## TaW2N3 in Amm2, +3% biaxial strain in the (100) plane, other dimensions held
GGA-PBEsol results
electronic density of states near the Fermi level (within about 0.2 eV): 0.493 states/eV per atom
E(ε) − E(0): 47.07 meV/atom
direction-averaged in-plane stress σip (positive for tension): 22.89 GPa

## CSi3 in P3m1, +1% biaxial strain in the (0001) plane
GFN1-xTB (tight binding) results
volume: 17 A^3/atom

## TiO2 in P42/nmc, at 8 gigapascals
PBEsol+U results
remark: doubtful
directionally averaged hole effective mass (harmonic mean): 1.141 m0
observed: TiO2 (anatase, I41/amd) at ambient pressure: hole mass = 0.8 m_e

## BiLiO2 in R-3m
SevenNet-l3i5 (machine-learned potential) results
bulk elastic modulus: 75 GPa

## HfTe5, 2D form, ε_biax = +3% in plane
GGA-PBE results
WF: 4.6 eV

## Al2GaInO6 in R3
PBE+D3(BJ) results
me*: 0.30 m0

## NaBiTi2O6 in P4mm
r²SCAN results
formation energy: -2.6 eV atom⁻¹

## β-SnAg8Se6
GGA-PBE results
volume: 24 A^3/atom
observed: volume = 22.80 Å³/atom (diffraction)